DFT results

Sn6Cu3Ag2Co (P3m1) by HSE06 hybrid DFT (remark: doubtful: it includes the strain energy of another functional's geometry) => formation energy from the elements 0.07 eV atom⁻¹
Sn5AgCu3 (I-4m2), in the unit cell of Cu3AgIn5 by r2SCAN meta-GGA (remark: doubtful) => near-Fermi-level density of states (DOS, window half-width ≈ 0.2 eV) 0.325 states/eV per atom
GeSe2 (I-42d), (001) in-plane biaxial strain of +0.8% by DFT (PBEsol) => average volume per atom 26.8 Å^3/atom
HgMn3S2Se2 (R3m) by r2SCAN meta-GGA => formation energy from the elements -0.76 eV atom⁻¹
InSc2Se (R3m) by PET-OMAD-S (machine-learned potential) => formation energy from the elements -1.02 eV atom⁻¹
Co5Al4Sn (P4/mmm) by HSE06 hybrid DFT (remark: doubtful: the cells may be in different spin or electronic states, so their differences needn't come from the stated change) => formation energy from the elements -0.24 eV atom⁻¹
RuPdF6 (P-3) by DFT (PBEsol) (remark: doubtful) => total energy with respect to the R-3-ordered phase 44.26 meV atom⁻¹
Pb2SnZnTe4 (P4/mmm) by PET-MAD-S 1.6 (machine-learned potential) => C44 11.11 GPa, Voigt-Reuss-Hill Poisson ratio ν_VRH 0.278, polycrystalline longitudinal sound velocity 3.074 km s⁻¹, transverse sound velocity v_t of the polycrystalline aggregate 1.704 km s⁻¹, Debye temperature from elastic constants 178.2 K
Pt2Nb3Hf3 (Pmm2) by r2SCAN meta-GGA => near-Fermi-level density of states (DOS, window half-width ≈ 0.2 eV) 0.587 states/eV per atom, polycrystalline shear modulus in the Voigt-Reuss-Hill approximation 89.50 GPa, isotropic Young's modulus in the Voigt–Reuss–Hill (VRH) scheme 231.2 GPa, Voigt-Reuss-Hill Poisson ratio ν_VRH 0.292, polycrystalline longitudinal sound velocity 4.721 km s⁻¹, transverse sound velocity v_t of the polycrystalline aggregate 2.559 km s⁻¹
RhNiMnTa (I-4m2) by PBEsol+SOC => net magnetic moment μ 0.00 Bohr magnetons per atom
HgCd3S3Te (R3m), on the lattice of HgZn3S3Te by r2SCAN meta-GGA => computed band gap 0.00 eV
ZnS (P3m1), -1.6% biaxial strain in the (11-20) plane by PET-OMAD-S (machine-learned potential) => average volume per atom 18.9 Å^3/atom; vs expt.: unstrained ZnS (P63mc): volume = 19.81 Å³/atom (diffraction)
LaPt2P (Cmmm) by MACE-MPA-0 (machine-learned potential) => lowest q = 0 optical phonon frequency ν_opt (minus sign if imaginary) 43.39 cm⁻¹
In4AlN4Sb (R3m), +2% biaxial strain in the (0001) plane, other dimensions held by PET-MAD-S 1.6 (machine-learned potential) => energy relative to the unstrained structure 9.778 meV atom⁻¹, ⟨σ_∥⟩ (tension positive) 4.287 GPa
Co3SrO4 (P4/mmm) by DFT (PBEsol) (remark: doubtful) => net magnetic moment μ 0.62 Bohr magnetons per atom
In4Ga2P5As (P3m1) by DFT (PBEsol) => formation energy from the elements -0.22 eV atom⁻¹
InBr (Cmcm), (010) in-plane biaxial strain of -4.5% by AM05 (remark: without LO-TO splitting) => highest-frequency Γ mode without LO–TO splitting 84 cm⁻¹
V2HgO6 (Amm2) by DFT (PBEsol) => average volume per atom 17.8 Å^3/atom; vs expt.: V2HgO6 (Pbca): volume = 11.81 Å³/atom (diffraction)
tetragonal ZrO2 by DFT (PBEsol) => lowest q = 0 optical phonon frequency ν_opt (minus sign if imaginary) 117.4 cm⁻¹, average high-frequency dielectric constant 5.594, directionally averaged long-wavelength refractive index 2.365, Δn (n_e − n_o) -0.128; vs expt.: electronic permittivity = 4.9 (tetragonal, average over directions); ZrO2 (baddeleyite, P21/c): size of the birefringence = 0.07 (single crystal, at 589 nm); ZrO2 (tetragonal, P42/nmc): refractive index = 2.05 (film, visible region, approximate)
BClBrI (P21/m), (010) in-plane biaxial strain of -1% by HSE06+D3 => longest Cl–X distance (X = first-shell neighbor) 1.728 Å
GaCo4 (I4/m), (001) in-plane biaxial strain of -2.4% by DFT (PBEsol) => computed band gap 0.00 eV
MoTa7 (R-3m) by DFT (PBEsol) => near-Fermi-level density of states (DOS, window half-width ≈ 0.2 eV) 1.111 states/eV per atom
Sc2TaNbO8 (Pnc2), at 16 GPa by r2SCAN meta-GGA => lattice constant a 4.931 Å, cell parameter along the b axis 4.417 Å, lattice parameter c 11.95 Å, density ρ 6.274 g cm⁻³, average nearest-neighbor distance ⟨d_NN⟩ 1.938 Å, shortest O–X distance (X in the first shell) 1.874 Å
PdPt2IrSi4 (Pm), (010) in-plane biaxial strain of +1% by r2SCAN meta-GGA => near-Fermi-level density of states (DOS, window half-width ≈ 0.2 eV) 0.215 states/eV per atom, energy relative to the unstrained structure 2.517 meV atom⁻¹, ⟨σ_∥⟩ (tension positive) 2.470 GPa